Task: estimate the MACE-MPA-0 (machine-learned potential) result for Mn2Ni4PtPd (Pmmm) (+1.5% biaxial strain in the (001) plane).
Answer: atomic volume 13 Å^3/atom

Q: What does DFT (PBEsol) give for PdNi3Au3In5 (P3m1)?
A: The atomic volume is 19 Å^3/atom.

Task: estimate the DFT-LDA result for orthorhombic intermetallic CoNiAgCu (Pmm2) (ε_[001] = -1%, uniaxial).
Answer: atomic volume 12 Å^3/atom

Q: What does PET-OMAD-S (machine-learned potential) give for trigonal ordered Mg0.5Zn0.5O (P3m1) (ε_[11-20] = +1.5%, uniaxial)?
A: The atomic volume is 12 Å^3/atom.

Task: estimate the DFT (PBEsol) result for Ta3Pt5 (Cmmm).
Answer: atomic volume 16 Å^3/atom

Q: What does MACE-MPA-0 (machine-learned potential) give for orthorhombic intermetallic Mn5In (Cmmm)?
A: The atomic volume is 13 Å^3/atom.

Task: estimate the DFT (PBEsol) result for trigonal ScAgSe2 (scandium silver selenide) (P3m1).
Answer: atomic volume 23 Å^3/atom

Task: estimate the HSE06+D3(BJ) result for triclinic C22H18O2 (P-1) (under an applied pressure of 2 GPa) (remark: doubtful: the cell isn't fully relaxed).
Answer: atomic volume 8 Å^3/atom
In the lab, C22H18O2 (P-1) at ambient pressure shows a volume of 9.35 Å³/atom (100 K, diffraction).